Calculated properties

[HSE06] Al2ScN3 (P3m1): computed energy gap = 4.27 eV
[vdW-DF-cx] MnWCoNi (Fmmm), biaxially strained by +0.75% in the (001) plane: computed energy gap = 0.00 eV
[HSE06@PBE] Fe2P-type barium chloride, -1.5% [11-20] uniaxial strain, lateral dimensions fixed: computed energy gap = 5.84 eV
[r²SCAN] HfTi3O8 (Cm), +3.6% biaxial strain in the (001) plane: computed energy gap = 2.40 eV
[mBJ] Pb2HfZrO6 (P4/mmm): computed energy gap = 3.48 eV
[r²SCAN+D3(BJ)-ATM+SOC] LaThW2B8 (Amm2), biaxially strained by +1.5% in the (001) plane: computed energy gap = 0.00 eV
[PBE] InGa2AlO6 (R3): computed energy gap = 2.36 eV
[HSE06@PBE] Ga3AlP4 (Pmm2): computed energy gap = 2.30 eV
[HSE06] Na4Br3Cl (Pm-3m), at the lattice parameters of Ag4Br3Cl: computed energy gap = 5.79 eV
[PBEsol] Ti3SeS2 (P-6m2), -1% uniaxial deformation along [0001]: computed energy gap = 0.00 eV
[HSE06@PBE] Cs2PdF6 (Fm-3m), -2% uniaxial deformation along [111]: computed energy gap = 4.48 eV
[PBE0] scandium tantalate (I-4m2): computed energy gap = 4.94 eV
[HSEsol] TiGe3O8 (C2/m): computed energy gap = 3.32 eV
[rev-vdW-DF2] cubic potassium niobate, -2.4% uniaxial deformation along [111]: computed energy gap = 1.37 eV
[HSE06] In4Se3S (R3m), at 1 GPa: computed energy gap = 0.80 eV
[HSE06@PBE] Pb2Hg2S3Se (P3m1), at the lattice parameters of Pb2Cd2S3Se (remark: doubtful: the step to a band edge, which was taken from another method's bands, may not hold here): computed energy gap = 1.06 eV
[GW (G0W0@PBE)] hafnium germanate (Cmmm): computed energy gap = 3.29 eV
[PBE+D3(BJ)] WMoSe4 (P-6m2): computed energy gap = 0.78 eV; vs experimental value: Mo0.5W0.5Se2 (monolayer, P63/mmc): optical gap = 1.65 eV (monolayer, 12 K, photoluminescence)
[PBE0@PBE] WMoS4 (Cc), on the lattice of WMoSe4: computed energy gap = 1.69 eV; vs experimental value: unstrained WMoS4 (alloy, P63/mmc): band gap = 1.4 eV (photoluminescence at ambient conditions)
[PBE] skutterudite LaOs4Sb12, at 2 GPa: computed energy gap = 0.00 eV; vs experimental value: LaOs4Sb12 (filled skutterudite, Im-3) at ambient pressure: band gap = 0 eV (a metal, no gap)
[SCAN] Cr2OSI2 (Pmm2): computed energy gap = 1.02 eV
[HSE06] HfRuTi2O8 (P422) (remark: doubtful: the step to a band edge, which was taken from another method's bands, may not hold here): computed energy gap = 1.79 eV
[HSE06@PBE] Al2BN3 (P6_3mc): computed energy gap = 5.71 eV
[HSE06] Mo2Se3Te (P3m1), ε_biax = -3% in the (0001) plane, all other strains zero: computed energy gap = 1.04 eV; vs experimental value: Mo2Se3Te (alloy, P63/mmc): optical gap = 1.42 eV (1 layer, photoluminescence peak)